{"compound": "WFe2Ni", "space_group": "P4/mmm", "system": "+1.6% biaxial strain in the (001) plane, other dimensions held", "method": "r²SCAN", "net spin moment [μB/atom]": 0.5}
{"compound": "Au5Ge", "space_group": "C2/m, #12", "method": "PET-MAD-S 1.6 (machine-learned potential)", "remark": "doubtful; without LO-TO splitting", "ω_max(Γ) [cm⁻¹]": 127}
{"compound": "C18H10Cl2O2S2", "space_group": "P-1, #2", "system": "P = 0.5 GPa", "method": "HSE06+D3", "V/N [Å³/atom]": 11, "measured": "C18H10Cl2O2S2 (P-1) at ambient pressure: volume = 11.20 Å³/atom (130 K, diffraction)"}
{"compound": "Mo3S3Se2Te", "space_group": "P3m1, #156", "method": "GFN1-xTB (tight binding)", "remark": "doubtful: it relaxed to a cell whose proportions differ from the given one's by over 8%", "incompressibility [GPa]": 54}
{"compound": "CH7N7O4", "space_group": "Pc, #7", "method": "r2SCAN+D4", "V/N [Å³/atom]": 9, "measured": "volume = 9.59 Å³/atom (293 K, diffraction)"}
{"compound": "Ta2Mn3Co", "space_group": "R-3m", "method": "r²SCAN", "remark": "doubtful: a missing or small moment may come from starting with too little spin, or none", "ΔHf [eV atom⁻¹]": 0.0}
{"compound": "VPtGa", "space_group": "Cmcm, #63", "method": "MACE-MPA-0 (machine-learned potential)", "V/N [Å³/atom]": 15}
{"compound": "TiHf2VO8", "space_group": "C222, #21", "system": "(100) biaxial strain, ε = -1%", "method": "r²SCAN", "net spin moment [μB/atom]": 0.1}
{"compound": "Pb3P2Se6", "space_group": "P-3", "system": "-2% uniaxial strain along [1-100]", "method": "PBEsol", "V/N [Å³/atom]": 28}
{"compound": "pyrochlore Lu2V2O7", "system": "ferromagnetic", "method": "HSE12s", "maximum site-projected spin moment [Bohr magnetons]": 1.012, "measured": "Lu2V2O7 (Fd-3m): ordered moment = 0.97 μB (powder, for V, 5 K, SQUID saturation moment per V)"}
{"compound": "Cr3B4", "space_group": "Immm, #71", "system": "P = 8 GPa", "method": "PBEsol", "V/N [Å³/atom]": 8, "measured": "Cr3B4 (Immm) at ambient pressure: volume = 8.20 Å³/atom (diffraction)"}
{"compound": "Co2In3MnS8", "space_group": "R-3m", "method": "PBEsol+DMFT", "largest screened d-shell local moment in the paramagnetic phase [Bohr magnetons]": 3.928, "instantaneous d-shell moment (maximum over sites) [Bohr magnetons]": 4.058}
{"compound": "LaOH", "space_group": "R-3m, #166", "method": "PBEsol", "calculated electronic band gap [eV]": 2.9}
{"compound": "MgAg2GeSe4", "space_group": "Fmm2, #42", "method": "HSE06", "calculated electronic band gap [eV]": 1.2}
{"compound": "Nb3W2Mo4", "space_group": "P-3m1, #164", "method": "MACE-MPA-0 (machine-learned potential)", "incompressibility [GPa]": 305}
{"compound": "SnSiP2", "space_group": "I-42d", "method": "PBEsol", "N(E) within ~0.2 eV of EF [states/eV per atom]": 0.119}
{"compound": "Ti3HfC4", "space_group": "Cmmm, #65", "method": "GFN1-xTB (tight binding)", "remark": "without LO-TO splitting", "ω_max(Γ) [cm⁻¹]": 664}
{"compound": "Fe2Co5Ni5", "space_group": "C2/m, #12", "system": "(010) biaxial strain, ε = -1%", "method": "r²SCAN", "N(E) within ~0.4 eV of EF [states/eV per atom]": 0.797, "spin polarization near EF [%]": -66.85, "maximum site-projected spin moment [Bohr magnetons]": 2.975}
{"compound": "GeSe2", "space_group": "Fdd2, #43", "method": "HSE06", "calculated lowest direct band-gap energy E_dir [eV]": 2.628, "measured": "GeSe2 (P21/c): band gap = 2.5 eV (crystalline)"}
{"compound": "ZrS2", "space_group": "Pca21, #29", "method": "PBEsol", "softest optical mode frequency at q = 0 (negative if unstable) [cm⁻¹]": 86.03}
{"compound": "Zr2SiC", "space_group": "P63/mmc", "method": "revTPSS", "N(E) within ~0.2 eV of EF [states/eV per atom]": 0.357}
{"compound": "HfTi3C2N2", "space_group": "Pmmm, #47", "system": "(001) biaxial strain, ε = -1%", "method": "MS2", "N(E) within ~0.2 eV of EF [states/eV per atom]": 0.258}
{"compound": "FeCo2Al3", "space_group": "P4/mmm, #123", "method": "LDA", "N(E) within ~0.4 eV of EF [states/eV per atom]": 0.677, "maximum site-projected spin moment [Bohr magnetons]": 0.000}
{"compound": "CaPdCuGa2", "space_group": "I-4m2, #119", "system": "P = 7.5 GPa", "method": "vdW-DF3-opt1", "N(E) within ~0.2 eV of EF [states/eV per atom]": 0.499}
{"compound": "Ga3PAs2", "space_group": "C2/c, #15", "method": "PET-OMat-S (machine-learned potential)", "ΔHf [eV atom⁻¹]": 0.0}
{"compound": "Ga5AlN3As3", "space_group": "Cm, #8", "method": "PET-MAD-S 1.6 (machine-learned potential)", "V/N [Å³/atom]": 16}
{"compound": "Fe10CoPt", "space_group": "P-1, #2", "method": "PET-OMat-S (machine-learned potential)", "Voigt–Reuss–Hill shear modulus [GPa]": 77.22, "E_Hill [GPa]": 199.1, "Poisson's ratio (Voigt–Reuss–Hill average)": 0.289, "vL (polycrystal) [km s⁻¹]": 5.286, "speed of sound (shear waves, polycrystal) [km s⁻¹]": 2.880, "Debye temperature ΘD from the average sound velocity [K]": 416.9}
{"compound": "RuW3Ni2Cu2Al8", "space_group": "Fmmm", "method": "HSE06", "Debye temperature ΘD from the average sound velocity [K]": 406.0}
{"compound": "CsZn4P3", "space_group": "R-3m, #166", "method": "MACE-MPA-0 (machine-learned potential)", "Voigt–Reuss–Hill shear modulus [GPa]": 22.13, "E_Hill [GPa]": 56.00, "second-order elastic constant C11 [GPa]": 89.93, "second-order elastic constant C12 [GPa]": 35.21, "second-order elastic constant C13 [GPa]": 21.36, "second-order elastic constant C33 [GPa]": 46.51}
{"compound": "TiNb3Se8", "space_group": "P-3m1, #164", "system": "keeping the TiNb3S8 lattice", "method": "LDA", "N(E) within ~0.4 eV of EF [states/eV per atom]": 0.484}
{"compound": "Ga3Al2P4Sb", "space_group": "Imm2, #44", "system": "(001) biaxial strain, ε = +3%", "method": "OFR2", "calculated electronic band gap [eV]": 0.8}
{"compound": "Na3CrCl6", "space_group": "P-31c, #163", "method": "PET-OMat-S (machine-learned potential)", "softest optical mode frequency at q = 0 (negative if unstable) [cm⁻¹]": 44.52}